Computed values

HSE06 gives SnHfS3 (R-3, no. 148) a computed minimum direct energy gap of 1.73 eV.
optB86b-vdW gives CaSeO2 (P3, no. 143) a V/N of 17.9 Å^3/atom.
r2SCAN gives LiBiO2 (Ibam) a r2SCAN high-frequency relative permittivity of 4.88.
r2SCAN+rVV10 gives HgPd2Se3 (R-3m) a ΔEf of -0.30 eV/atom.
r2SCAN+rVV10, for the best-conducting or the mean polarisation predicts that CsAgCl3 (I4/mmm) (remark: above a zero of ε1 at 0.37 eV that is too damped to count) has a lowest plasmon excitation energy (polarization-averaged or polarized along the best-conducting direction) of 2.17 eV.
r2SCAN predicts that ZnBeSe4C4N4 (P-4, no. 81) has a ΔEf of 0.01 eV/atom.
r2SCAN+rVV10 gives BaHSI (R3m) (remark: without LO-TO splitting) a highest Γ-point phonon frequency of 2595 cm-1.
r2SCAN+rVV10 gives HgBaBO3 (C2/m, no. 12) an εs of 9.7.
r2SCAN gives AlKO2 (I-42d, no. 122) a V/N of 14.3 Å^3/atom. In experiments on AlKO2 (Pbca), the volume is 14.35 Å³/atom (300 K, diffraction).
PET-OMATPES, in a cluster expansion on structures that the potential relaxed and DFT didn't predicts that Ga3Mo2Ti3H (P63/mcm, no. 193) (pair: Mo Ti) has a disordering temperature from a cluster expansion fitted to a machine-learning potential of 694 K, an antisite concentration at 1000 K from a cluster expansion fitted to a machine-learned potential of 30.8 % and an ordering energy from an MLIP-based cluster expansion of 39 meV atom⁻¹.
r2SCAN+rVV10 predicts that MgCs2GeSe4 (I-42m, no. 121) has a V/N of 31.3 Å^3/atom.
r2SCAN predicts that Li7Pb2 (P-3m1) has a highest zone-centre vibrational wavenumber excluding the longitudinal-optical (LO) shift of 351 cm-1, a lowest optic-mode frequency ω_opt,min of 45 cm-1 and an RMS phonon frequency of 251 cm-1.
r2SCAN predicts that Li2SiAs2 (P-4m2, no. 115) has a mass density of 3.47 g cm⁻³ and a cohesive energy of the solid of 3.06 eV/atom.
r2SCAN, averaged at 300 K gives wurtzite MnO (P63mc, no. 186) a direction-averaged hole mass of 3.44 m_e.
r2SCAN, with a core hole gives KC2O3F3 (P1, no. 1) (element: O) an average O 1s core-electron binding energy (CEBE) in the core-hole approach of 531.27 eV and a span of 1s XPS binding energies over all oxygen sites of 2.79 eV.
PBEsol gives W2B (Cmcm, no. 63) a logarithmic average phonon frequency ω_log of 21.8 meV, a λL (clean limit) of 41 nm, a ξ_clean of 285 nm, a superconducting gap variation over the Fermi surface of 44 % and an electron–phonon coupling constant times mean square phonon energy of 502 meV².
HSE06 gives SrAlSiH (P3m1) a V/N of 19.0 Å^3/atom.
r2SCAN+rVV10 predicts that Li2Ge2Te3 (R-3m, no. 166) has a net magnetic moment μ of 0.00 μB per atom.
r2SCAN gives V2ZrO7 (Pnnm, no. 58) an εs of 15.8. As measured, V2ZrO7 (Pa-3) has a static permittivity of 15.8 (ceramic, 298 K, above 10 MHz, ionic relaxation and grain-boundary polarisation frozen out, some porosity).
r2SCAN+rVV10 predicts that zinc-blende BeSe has a mass density of 4.26 g cm⁻³, an energy relative to competing phases of -942 meV atom⁻¹ and a cohesive energy of the solid of 4.23 eV/atom. Experimentally, it has a density of 4.315 g/cm³ (sphalerite) and a cohesive energy of 725 kJ/mol (heats of formation).
HSE06 predicts that Cs2SnF6 (P-3m1) has a V/N of 20.2 Å^3/atom.
r2SCAN+rVV10 gives InCrTe3 (R3c) a site magnetic moment (max.) of 3.21 Bohr magnetons, a saturation magnetization of 0.25 T, an absolute value of the spin polarization at EF of 89 % and a ferromagnetic stabilization energy relative to the lowest competing magnetic order of 8 meV per magnetic atom.
r2SCAN gives CaSO4 (Cmcm, no. 63) a mass density of 2.73 g cm⁻³, an energy relative to competing phases of 40 meV atom⁻¹ and a cohesive energy of the solid of 5.09 eV/atom. Experiment gives it a density of 2.96 g/cm³ (anhydrous) and a cohesive energy of 2887.8 kJ/mol (298.15 K, enthalpy of atomisation at 298 K).
rev-vdW-DF2 gives In2(NO2)Cl5 (C2) a V/N of 24.3 Å^3/atom.
r2SCAN+rVV10 predicts that ZrTeI (P-1, no. 2) (remark: the magnetic order is undecided) has a site magnetic moment (max.) of 0.56 Bohr magnetons, a saturation magnetization of 0.00 T, an absolute value of the spin polarization at EF of 0.0 % and a ferromagnetic stabilization energy relative to the lowest competing magnetic order of -2.4 meV per magnetic atom.
PBE gives Ga3Re (P63/m, no. 176) a ΔEf of 0.17 eV/atom.
r2SCAN gives AlMgB4 (P6/mmm, no. 191) a mass density of 2.94 g cm⁻³, an energy relative to competing phases of -30 meV atom⁻¹, a cohesive energy of the solid of 5.19 eV/atom and a N(EF) of 0.11 per eV per atom.
r2SCAN gives Al3AsSeS2 (Pm) (gap: HSE06, wavelength: 589, thickness: 500) a computed Kane parameter Ep for the transition across the lowest direct bandgap of 0.10 eV.
r2SCAN+rVV10 predicts that AlIn3Se5S (Pm, no. 6) has a ΔEf of -0.76 eV/atom.
PBEsol gives MnP-type VS a ΔEf of -1.05 eV/atom. In the lab, VS (phase not stated) shows a formation enthalpy of -45 kcal/mol (298 K).
r2SCAN gives BiAgRb2Br6 (I4/m, no. 87) an ion-clamped dielectric constant of 4.36.
r2SCAN gives Pt2Yb2Li (Immm, no. 71) a V/N of 20.1 Å^3/atom.